Within r2SCAN, SnGeO4 (P2/c) is found to have a formation energy of -1.81 eV/atom.
tetragonal Sc2MnRh5B2 (P4/mbm) was studied in r2SCAN, where its formation energy equals -0.86 eV/atom.
orthorhombic PbO2 (Pnma) was studied in r2SCAN, where its formation energy equals -0.90 eV/atom. In the lab, PbO2 (P42/mnm) shows a formation enthalpy of -66.3 kcal/mol (298 K).
Within r2SCAN, cubic CsMgPO4·6H2O (F-43m) is found to have a formation energy of -1.53 eV/atom.
FeN (P63mc) was studied in r2SCAN, where its formation energy equals -0.12 eV/atom.
orthorhombic KSrYF6 (Imm2) was studied in r2SCAN, where its formation energy equals -4.07 eV/atom.
Within r2SCAN, orthorhombic CuS2 (Pnnm) is found to have a formation energy of -0.19 eV/atom.
Within r2SCAN, Co5Ir3P4 (P-42m) is found to have a formation energy of -0.42 eV/atom.
hexagonal URuAl (P-62m) (no spin) was studied in r2SCAN, where its formation energy equals -0.33 eV/atom.
Within r2SCAN, tetragonal TiNiPt2 (I4/mmm) is found to have a formation energy of -0.80 eV/atom.
tetragonal BaV2As2 (I4/mmm) was studied in PBEsol, where its formation energy equals -0.71 eV/atom.
Within r2SCAN, orthorhombic La2ZnO4 (Cmce) is found to have a formation energy of -3.04 eV/atom.
tetragonal CaRuSi (P4/nmm) was studied in r2SCAN, where its formation energy equals -0.72 eV/atom.
Within r2SCAN+U, CuCrO4 (I-4) is found to have a formation energy of -1.32 eV/atom.
tetragonal SmNiBi2 (P4/nmm) was studied in r2SCAN, where its formation energy equals -0.32 eV/atom.
rhombohedral Ba4Pd9Ag4H2 (R-3m) was studied in r2SCAN, where its formation energy equals -0.45 eV/atom.
scheelite-type AgIO4 was studied in r2SCAN+rVV10, where its formation energy equals -0.18 eV/atom.
Within r2SCAN, trigonal CsAlW2O8 (P-3m1) is found to have a formation energy of -2.56 eV/atom.
Within r2SCAN, tetragonal LaNi2ThN4 (I-42m) is found to have a formation energy of -0.85 eV/atom.
Within r2SCAN+rVV10, orthorhombic Zn3As2O6 (Pbam) is found to have a formation energy of -1.53 eV/atom.
monoclinic NbOCl3 (C2/c) was studied in r2SCAN+rVV10, where its formation energy equals -1.93 eV/atom. Measurements on NbOCl3 (P42/mnm) find a formation enthalpy of -879.5 kJ/mol (298 K).
Within r2SCAN+rVV10, orthorhombic Zn2NBr (Pna2_1) is found to have a formation energy of -0.52 eV/atom.
Within r2SCAN, LaMgPt (P-62m) is found to have a formation energy of -0.96 eV/atom.
HgZr2TiS6 (P-3m1) was studied in r2SCAN, where its formation energy equals -1.50 eV/atom.
Ruddlesden-Popper Sr2TiO4 (I4/mmm) was studied in r2SCAN, where its formation energy equals -3.35 eV/atom. As measured, it has a formation enthalpy of -2288 kJ/mol (298 K, Kubaschewski's thermochemical tables).
Within HSE06+D3, defect chalcopyrite ZnGa2Se4 is found to have a formation energy of -0.77 eV/atom.
Sr4ZrTe2O12 (P-1) was studied in r2SCAN, where its formation energy equals -2.54 eV/atom.
orthorhombic CrO3 (Ama2) was studied in r2SCAN+U, where its formation energy equals -1.49 eV/atom. As measured, CrO3 (Ama2) has a formation enthalpy of -590.4 kJ/mol.
defect pyrochlore NaSbO3 was studied in r2SCAN, where its formation energy equals -1.75 eV/atom.
Within BEEF-vdW, triclinic ordered Hf0.5Zr0.5Ge2 (P-1) is found to have a formation energy of -0.48 eV/atom.
Within r2SCAN+rVV10, triclinic RbIn3Br4 (P-1) is found to have a formation energy of -1.03 eV/atom.
orthorhombic Sr2PdAs (Pmmn) was studied in r2SCAN, where its formation energy equals -0.95 eV/atom.